Compound & Space group & Case & expt. & Functional & Remark & Result \\
\hline
Si₂CGe & No. 156 & - & - & DFT (LDA) & - & D(E) averaged from about 0.2 eV below to about 0.2 eV above E_F 0.242 states/eV per atom \\
SnMgO₂ & No. 74 & -2.4% [010] uniaxial strain & - & HSE06@PBE & - & calculated energy gap 2.23 eV \\
CuPt-ordered In₀.₅Ga₀.₅As & - & - & - & r²SCAN+rVV10 & - & polycrystalline longitudinal elastic wave velocity v_l 4.532 km/s; S-wave velocity of the polycrystalline material 2.544 km/s; Debye temperature from elastic wave velocities 287.1 K \\
SnTiBa₂O₆ & No. 123 & +3% [100] uniaxial strain & - & PET-OMAD-S+D3(BJ) (machine-learned potential) & - & strain energy 9.367 meV/atom; uniaxial stress σ (positive in tension) 7.578 GPa \\
CrLa₂O₆ & No. 121 & (001) plane strained biaxially by -1.5% & - & DFT-PBE & - & strain energy 3.072 meV/atom; average in-plane normal stress (+ tensile, − compressive) -1.909 GPa \\
K₂CuF₄ (potassium tetrafluorocuprate(II)) & No. 12 & cell parameters taken from K₂AgF₄ & - & DFT-r2SCAN & - & net magnetization 0.14 μ_B/atom \\
stannite HgCu₂GeS₄ & No. 121 & - & HgCu2GeS4 (high-temperature orthorhombic, Pmn21): band gap = 1.6 eV & DFT (LDA) & - & calculated energy gap 0.20 eV \\
Cr₂CuSe₄ & No. 227 & - & volume = 19.72 Å³/atom (293 K, diffraction) & SevenNet-l3i5 (machine-learned potential) & - & atomic volume 20.1 A^3/atom \\
Sn₂Pd₃Ni₃ & No. 25 & - & - & optB88-vdW & - & D(E) averaged from about 0.2 eV below to about 0.2 eV above E_F 0.606 states/eV per atom \\
BiSbTe₃ & - & 2D sheet, both in-plane lattice constants changed by +1.6% & - & PET-OMAD-S (machine-learned potential) & - & lowest optical phonon frequency at Γ (imaginary shown as negative) 41.26 cm-1 \\
zinc-blende gallium(III) arsenide & - & -1% [111] uniaxial strain & unstrained GaAs (F-43m): highest zone-centre phonon = 268.2 cm⁻¹ (far-infrared ellipsometry) & MACE-MPA-0 (machine-learned potential) & without LO-TO splitting & highest phonon wavenumber at q = 0 (without LO–TO splitting) 251 cm-1 \\
Ti2Ta2Si3Ge & Pmm2 & - & - & DFT-PBE & - & maximum first-shell Ge–neighbour separation r_max 2.995 Å \\
RuTiO₄ & No. 31 & -0.75% [001] uniaxial strain & - & MACE-MPA-0 (machine-learned potential) & - & atomic volume 10.9 A^3/atom \\
Pt₃Fe & No. 123 & +1.6% [001] uniaxial strain & unstrained Pt3Fe (disordered fcc, Fm-3m): saturation moment per atom = 1 μB (disordered by cold working, low temperature) & DFT (LDA) & - & net magnetization 0.00 μ_B/atom \\
Hg₂Cd₂S₃Se & No. 156 & (101̄0) plane strained biaxially by +1% & - & DFT-PBE & - & lowest optical phonon frequency at Γ (imaginary shown as negative) 23.92 cm-1 \\
GaAl3P3As & R3m & +2% uniaxial strain along [0001] & - & DFT-PBEsol & - & conduction-band effective mass 0.33 m₀ \\
TaCdO₃ & No. 221 & cell parameters taken from HgTaO₃ & - & SevenNet-0 (machine-learned potential) & - & lowest optical phonon frequency at Γ (imaginary shown as negative) -109.4 cm-1 \\
SnSe₂ (tin(IV) selenide) & No. 227 & - & SnSe2 (P-3m1): formation enthalpy = -121.34 kJ/mol & DFT (LDA) & - & ΔH_f -0.32 eV/atom \\
LiNbSe3 & C2 & - & - & DFT-r2SCAN & - & atomic volume 22.2 A^3/atom \\
laffittite (HgAgAsS₃) & - & (001) plane strained biaxially by -4.5% & unstrained HgAgAsS3 (Cc): volume = 21.86 Å³/atom (diffraction) & DFT-r2SCAN & - & atomic volume 21.9 A^3/atom \\
ordered Mg₀.₅Zn₀.₅O & No. 187 & - & Mg0.5Zn0.5O (alloy): band gap = 4.5 eV (film) & PBE+D3(BJ) & - & calculated energy gap 1.23 eV \\
Sn₂ZnCdO₆ & No. 146 & - & - & HSE06@PBE & - & calculated energy gap 2.91 eV \\
Hf₂CP & No. 166 & - & - & DFT-PBE & - & ΔH_f -1.11 eV/atom \\
ordered Mg₀.₇₅Zn₀.₂₅Se & No. 215 & cell parameters taken from ZnCd₃Se₄ & - & HSE06+D3(BJ) & - & calculated minimum direct energy gap 2.792 eV \\
MnNaGe₃O₈ & No. 2 & - & - & DFT-r2SCAN & - & net magnetization 0.31 μ_B/atom \\
VF2 & P42/mnm & +1% biaxial strain in the (001) plane & - & DFT-PBE & - & conduction-band effective mass 0.55 m₀ \\
AgKTe & No. 129 & - & - & DFT-PBEsol & without LO-TO splitting & highest phonon wavenumber at q = 0 (without LO–TO splitting) 134 cm-1 \\
In2Ga3P5 & R3m & - & - & DFT (LDA) & - & conduction-band effective mass 0.10 m₀ \\
In3AlP3Sb & Amm2 & - & - & PET-OMat-S (machine-learned potential) & - & lowest optical phonon frequency at Γ (imaginary shown as negative) -41.35 cm-1 \\
zinc-blende cadmium telluride & - & (111) plane strained biaxially by +2% & unstrained CdTe (F-43m): volume = 34.01 Å³/atom (diffraction) & bond-order (force field) & - & atomic volume 35.0 A^3/atom \\
fluorite-type Ga₂Pt & - & - & - & WC & - & D(E) averaged from about 0.2 eV below to about 0.2 eV above E_F 0.387 states/eV per atom; average Fermi velocity 10.40 10⁵ m/s \\
NbP & P63/mmc & started as wurtzite & NbP (non-centrosymmetric tetragonal, I41md): band gap = 0 eV (metallic, no gap) & DFT-r2SCAN & - & calculated energy gap 0.00 eV \\